DFT results

- Ba1 Ga2 Ge1 O6 in R3, R3 order with 67% unlike pairs: TM (remark: doubtful: it includes the strain energy of another functional's geometry) energy measured from that of the R$\bar{3}$ ordering with an unlike-pair fraction of 67% 5.411 meV per atom
- C6H4Br2O2Se in Pc, at 1 GPa: HSE06+D3(BJ) calculated direct gap E$_g$,dir 4.061 eV
- Cd1 Cl2 Mg1 in P6$_3$/mmc: r2SCAN+rVV10 (remark: without LO-TO splitting) highest Γ-point phonon frequency 392 cm^-1
- Rh2TiGe in Fm-3m: HSE heat of formation -0.9 eV atom⁻¹
- Al6 As6 Bi1 In2 Sb1 in Cm: GGA-PBEsol calculated VBM–CBM gap 0.0 eV
- Al1 As2 In5 P4 in P3m1, +3% biaxial strain in the (11-20) plane, other dimensions held: GGA-PBEsol energy relative to the unstrained structure 20.30 meV per atom, avg. in-plane stress (+ = tension) 3.955 GPa
- O7 Sr1 Ti2 Zr1 in C2, on the lattice of CaZrTi2O7: r2SCAN-L (remark: doubtful) m$_e$* 2.48 m0
- N8 Ti3 Y5 in R$\bar{3}$m, -1.6% uniaxial strain along [1-100]: r²SCAN mean atomic volume 12 A^3/atom
- Ba2PdAu3Ga4 in P-4m2: GGA-PBEsol heat of formation -0.6 eV atom⁻¹
- C1 N1 Sc2 Y6 in P4/mmm: LDA density of states within about 0.2 eV of the Fermi energy 1.524 states/eV per atom
- Co5Al4Si in P4/mmm: GGA-PBEsol lowest zone-center optical phonon frequency (negative if imaginary) 105.6 cm^-1
- L10 PtFe in P4/mmm, +0.8% biaxial strain in the (001) plane: optB88-vdW (remark: not the ground state) mean atomic volume 14 A^3/atom [lab value: unstrained PtFe (P4/mmm): volume = 13.80 Å³/atom (diffraction)]
- Ga1 Mo6 Sn1 in P4/mmm: HSE mean atomic volume 16 A^3/atom
- Ag2PtI3Br in Amm2: r²SCAN mass density 6.636 g/cc, mean nearest-neighbour (NN) spacing 2.687 Å, lattice parameter along the a axis 4.085 Å, lattice constant b 12.36 Å, cell parameter along the c axis 8.641 Å, Ag-site bond length averaged over the 8 nearest neighbours 3.335 Å
- BaSrGe2Se4 in P2/m, on the lattice of BaSrSn2Se4: GLLB-SC calculated VBM–CBM gap 2.3 eV
- Br5 Ca4 Sb1 in C2/m, +3% uniaxial strain along [010]: HSE lattice parameter along the a axis 18.63 Å, lattice constant b 4.509 Å, cell parameter along the c axis 8.548 Å, mass density 3.261 g/cc, mean nearest-neighbour (NN) spacing 2.978 Å, minimum first-shell distance around Br 2.933 Å
- SnSiO3 in P2/c: SCAN+rVV10 mean atomic volume 14 A^3/atom
- C$_{14}$H$_{18}$Br$_2$N$_2$Pd in P$\bar{1}$, at 6 GPa: optB88-vdW (remark: doubtful) hole effective mass (harmonic mean over directions) 3.777 m0
- Ba2Cd2AsSbF2 in P4mm: optB88-vdW hole effective mass (harmonic mean over directions) 0.332 m0
- Co4 P1 Si3 Y2 in P4mm, +2% uniaxial strain along [110]: HSE density of states within about 0.2 eV of the Fermi energy 0.273 states/eV per atom, spin polarisation in the vicinity of the Fermi level 20.25 %, maximum site-projected spin moment 0.893 μ_B
- Ge5 Sn1 in Cm, at 1.5 GPa: r²SCAN (remark: doubtful: the cell may not be fully relaxed) relative change in volume ΔV/V$_0$ -2.387 %
- Al5 Pt1 Ti4 in P4/m, -1.2% uniaxial strain along [001]: HSE calculated VBM–CBM gap 0.0 eV
- K2SnBr6 in Fm-3m, on the lattice of K2SnCl6: GGA-PBEsol (remark: doubtful) hole effective mass (harmonic mean over directions) 0.776 m0
- Fe2 In1 Ti2 in P4/mbm: PBEsol+SOC net magnetic moment μ 0.5 μ_B/atom
- Co1 Ni4 Pd1 in Pm: PET-OMat-S (machine-learned potential) (remark: without LO-TO splitting) highest Γ-point phonon frequency 292 cm^-1
- Hg2 Se4 Te1 Zn3 in R3m, at 6 GPa: r²SCAN calculated VBM–CBM gap 0.3 eV
- Na2CdSiSeS3 in Cm: GGA-PBEsol mean atomic volume 21 A^3/atom
- MgLu2SiO6 in R-3: r²SCAN heat of formation -3.4 eV atom⁻¹
- AlIn3N4 in Amm2: TPSSh calculated VBM–CBM gap 1.0 eV
- Nb1 S3 Se5 W3 in P3m1, at 1 GPa: rev-vdW-DF2 mean atomic volume 19 A^3/atom
- NiAs-type NbS, at 5 GPa: r²SCAN lattice parameter along the a axis 3.264 Å, cell parameter along the c axis 6.596 Å, mass density 6.820 g/cc, mean nearest-neighbour (NN) spacing 2.504 Å, minimum first-shell distance around Nb 2.504 Å, d$_{max}$ from Nb to its first coordination shell 2.504 Å [lab value: NbS (NiAs type, P63/mmc) at ambient pressure: a = 3.32, c = 6.46 Å (298 K)]
- CdIrF6 in R-3, on the lattice of HgIrF6: TM maximum site-projected spin moment 0.727 μ_B